{"compound": "infinite-layer SrCuO2", "method": "DFT-r2SCAN", "DOS near EF (about ±0.2 eV) [states/eV per atom]": 0.175, "average Fermi velocity [10⁵ m/s]": 6.883, "G_VRH [GPa]": 72.29, "E_Hill [GPa]": 181.5, "C11 [GPa]": 264.9, "C12 [GPa]": 129.3}
{"compound": "Sr2Au3Ag4", "space_group": "Fmmm", "system": "+1.5% uniaxial strain along [001], other dimensions held", "method": "r2SCAN+SOC", "DOS near EF (about ±0.2 eV) [states/eV per atom]": 0.345}
{"compound": "Nb5Mo4", "space_group": "P-3m1", "method": "DFT (LDA)", "DOS near EF (about ±0.2 eV) [states/eV per atom]": 0.627}
{"compound": "V3IrN", "space_group": "Pm-3m", "method": "WC", "DOS near EF (about ±0.2 eV) [states/eV per atom]": 0.787}
{"compound": "BaMgCu2P2", "space_group": "P-3m1", "system": "ε_biax = +3% in the (10-10) plane, all other strains zero", "method": "DFT (LDA)", "DOS near EF (about ±0.2 eV) [states/eV per atom]": 0.123}
{"compound": "diiron boride (Fe2B)", "space_group": "I4/mcm", "system": "under an applied pressure of 3 GPa", "expt.": "Fe2B (I4/mcm) at ambient pressure: magnetic anisotropy constant = 0.43 MJ/m³ (magnitude only); Fe2B (tetragonal CuAl2-type, I4/mcm) at ambient pressure: ordered moment = 1.9 μB (for Fe)", "method": "DFT-PBEsol", "DOS near EF (about ±0.2 eV) [states/eV per atom]": 0.853, "spin polarization near EF [%]": -8.15, "maximum local spin moment [Bohr magnetons]": 1.625, "magnetocrystalline anisotropy energy (MAE, easy axis positive) [meV atom⁻¹]": 0.049, "MAE density (easy axis if positive) [MJ/m³]": 0.920, "orbital magnetic moment μL of the most magnetic species [Bohr magnetons]": 0.036}
{"compound": "neptunium tetrachloride (NpCl4)", "space_group": "I4_1/amd", "method": "DFT-PBEsol", "remark": "doubtful", "DOS near EF (about ±0.2 eV) [states/eV per atom]": 1.439, "spin polarization near EF [%]": 100}
{"compound": "Ta5Cr2", "space_group": "R-3m", "system": "biaxially strained by +0.75% in the (0001) plane", "method": "optB86b-vdW", "DOS near EF (about ±0.2 eV) [states/eV per atom]": 1.071}
{"compound": "Pt4NiCu5", "space_group": "P4/mmm", "system": "with the lattice vectors of Pt4AuCu5", "method": "vdW-DF-C09", "DOS near EF (about ±0.2 eV) [states/eV per atom]": 1.045, "spin polarization near EF [%]": -22.63, "maximum local spin moment [Bohr magnetons]": 0.358}
{"compound": "Fe5Co2Ge", "space_group": "I4/mmm", "method": "DFT-PBEsol", "DOS near EF (about ±0.2 eV) [states/eV per atom]": 0.980, "spin polarization near EF [%]": -54.49, "maximum local spin moment [Bohr magnetons]": 2.406}
{"compound": "UCoGa5", "space_group": "P4/mmm", "system": "biaxially strained by +1.5% in the (001) plane", "method": "TM", "DOS near EF (about ±0.2 eV) [states/eV per atom]": 0.509}
{"compound": "Mg2CdY3Cu3", "space_group": "Amm2", "method": "DFT (LDA)", "DOS near EF (about ±0.2 eV) [states/eV per atom]": 0.818}
{"compound": "TiMoMn4", "space_group": "F-43m", "method": "optB88-vdW", "DOS near EF (about ±0.2 eV) [states/eV per atom]": 1.616}
{"compound": "Pt4In3Sn", "space_group": "Fmmm", "system": "on the lattice of Pt4In3Ga", "method": "optPBE-vdW", "DOS near EF (about ±0.2 eV) [states/eV per atom]": 0.394}
{"compound": "SrCd2YTe4", "space_group": "P2/m", "method": "AM05", "DOS near EF (about ±0.2 eV) [states/eV per atom]": 0.515}
{"compound": "Hf2Co2Pt", "space_group": "P4/mbm", "method": "AM05", "DOS near EF (about ±0.2 eV) [states/eV per atom]": 1.021, "spin polarization near EF [%]": 2.85, "maximum local spin moment [Bohr magnetons]": 0.255}
{"compound": "TiCr5Ga2", "space_group": "P-4m2", "method": "MS-PBEl", "DOS near EF (about ±0.2 eV) [states/eV per atom]": 0.659}
{"compound": "NbMnGaC", "space_group": "P-6m2", "method": "TM", "DOS near EF (about ±0.2 eV) [states/eV per atom]": 0.552, "spin polarization near EF [%]": 3.62, "maximum local spin moment [Bohr magnetons]": 1.358}
{"compound": "InScPt2Ga2", "space_group": "P-3m1", "system": "at 2.5 GPa", "method": "DFT (LDA)", "DOS near EF (about ±0.2 eV) [states/eV per atom]": 0.449}
{"compound": "CoCu4Al5", "space_group": "C2/m", "method": "DFT-r2SCAN", "DOS near EF (about ±0.2 eV) [states/eV per atom]": 0.317, "G_VRH [GPa]": 77.62, "E_Hill [GPa]": 195.4, "Poisson's ratio from the Hill-averaged bulk and shear moduli": 0.259, "isotropic aggregate VP [km/s]": 6.547, "polycrystalline shear wave velocity [km/s]": 3.734}
{"compound": "AgSnSb", "space_group": "P3m1", "system": "biaxially strained by -0.5% in the (0001) plane", "method": "WC", "DOS near EF (about ±0.2 eV) [states/eV per atom]": 0.449, "average Fermi velocity [10⁵ m/s]": 8.730}
{"compound": "Fe6InSi", "space_group": "R-3m", "system": "with the lattice vectors of Fe6AlSi", "method": "DFT (LDA)", "DOS near EF (about ±0.2 eV) [states/eV per atom]": 0.824, "spin polarization near EF [%]": -24.78, "maximum local spin moment [Bohr magnetons]": 2.424}
{"compound": "Ge3Si3C4", "space_group": "R3m", "system": "at 4 GPa", "method": "rev-vdW-DF2", "DOS near EF (about ±0.2 eV) [states/eV per atom]": 0.217}
{"compound": "Mo2NiCo", "space_group": "P4/mmm", "system": "with the lattice vectors of Mo2RhCo", "method": "DFT-r2SCAN", "DOS near EF (about ±0.2 eV) [states/eV per atom]": 0.814, "spin polarization near EF [%]": 16.02, "G_VRH [GPa]": 92.30, "E_Hill [GPa]": 236.0, "C11 [GPa]": 241.1, "C12 [GPa]": 171.3}